r²SCAN predicts that nickel monoboride in P6_3/mmc (+3% biaxial strain in the (0001) plane) (remark: without LO-TO splitting) has a highest zone-center phonon of 1160 cm-1.

GGA-PBEsol gives TiHfSi in P6_3/mmc a volume of 16.2 Å³/atom.

GGA-PBEsol predicts that cubic STO (-1.2% uniaxial strain along [110]) has a calculated smallest direct gap of 2.098 eV. When unstrained SrTiO3 (Pm-3m) is measured, the smallest direct gap is 3.85 eV (spectroscopic ellipsometry at room temperature).

SevenNet-l3i5 (machine-learned potential) gives Cd3MgSn2O8 in Pm a bulk modulus of 135 GPa.

GGA-PBE predicts that GaAlO3 in R-3 (+1.5% biaxial strain in the (0001) plane) has a volume of 9.6 Å³/atom.

MACE-MPA-0 (machine-learned potential) gives MnVSi2 in P2_1 (remark: without LO-TO splitting) a highest zone-center phonon of 421 cm-1.

DFT-LDA gives rutile GeO2 in P42/mnm a mean electronic relative permittivity of 4.435 and a long-wavelength refractive index (mean over directions) of 2.106. In experiments on it, the electronic permittivity is 4.1 (in the basal plane) and the refractive index is 2.05 (tetragonal, rutile).

MACE-MPA-0 (machine-learned potential) gives Ti7PdSi8 in Pm a shear modulus (Hill average) of 65.48 GPa, a Young's modulus (Hill average) of 169.2 GPa, a Poisson's ratio (Hill average) of 0.292, a longitudinal speed of sound in a polycrystal of 6.891 km/s, a transverse speed of sound in a polycrystal of 3.736 km/s and an elastic Debye temperature of 506.2 K.

HSE06@PBE predicts that SiSbAsO7 in P6_3 (+0.8% biaxial strain in the (11-20) plane) has a calculated smallest direct gap of 3.788 eV.

r²SCAN gives Gd3CeO4 in Amm2 a density of states at the Fermi level of 0.413 states/eV per atom, a spin polarisation near the Fermi level of 61.67 % and a largest spin moment on one atom of 7.028 μB.

GFN1-xTB (tight binding) gives W3TaS4Se4 in P3m1 a volume of 17.7 Å³/atom.

GGA-PBE predicts that ordered W0.5Mo0.5O3 in Cmm2 (+3% uniaxial strain along [001]) has a calculated smallest direct gap of 0.892 eV.

GGA-PBEsol predicts that a 2D slab of BiSbSeTe2 (remark: doubtful) has an electron affinity of 4.47 eV.

PET-OMat-S (machine-learned potential) gives AgInPI in R3m (remark: without LO-TO splitting) a highest zone-center phonon of 202 cm-1.

PBEsol+U gives Mg3CdZn2O6 in Cm (+2.4% biaxial strain in the (001) plane, other dimensions held) (remark: doubtful: it includes the strain energy of another functional's geometry) an energy relative to the unstrained cell of 23.58 meV/atom.

GGA-PBE predicts that MgZn2O3 in Cmc21 (Cmc21 order with 56% unlike pairs) has a formation energy of -1.85 eV/atom.

GGA-PBEsol predicts that LAO in I4/mcm has a static dielectric constant of 26.7. Experiment gives LaAlO3 (perovskite) a static permittivity of 24 (approximate).

GGA-PBEsol predicts that Sr2TiCoO6 in P4/mmm (+4.5% uniaxial strain along [001]) has a density of states within about 0.2 eV of the Fermi level of 0.517 states/eV per atom, a spin polarisation near the Fermi level of -89.55 % and a uniaxial stress, positive in tension of 8.297 GPa.

MACE-MPA-0 (machine-learned potential) predicts that Ge2Sb2Se2Te3 in Cm (remark: without LO-TO splitting) has a highest zone-center phonon of 180 cm-1.

PBE+D3 predicts that Cs2Sn2Cl3Br3 in P4mm has a formation energy of -1.56 eV/atom.

optB86b-vdW predicts that ZrSiC2 in Cm (at 3 GPa) (remark: doubtful: the gap is so narrow that the bands may be inverted) has an electron effective mass of 1.76 m_e.

r²SCAN gives titanium orthosilicate in C2 a hole mass (harmonic mean over directions) of 2.162 m_e.

SevenNet-l3i5+D3(BJ) (machine-learned potential) gives InAlO3 in Cm a shear modulus (Hill average) of 60.70 GPa, a Young's modulus (Hill average) of 154.5 GPa, a Poisson's ratio (Hill average) of 0.273, a longitudinal speed of sound in a polycrystal of 5.871 km/s, a transverse speed of sound in a polycrystal of 3.283 km/s and an elastic Debye temperature of 486.4 K.

GGA-PBEsol predicts that TiNbCN in Cm (-0.75% biaxial strain in the (001) plane) has a volume of 10.1 Å³/atom.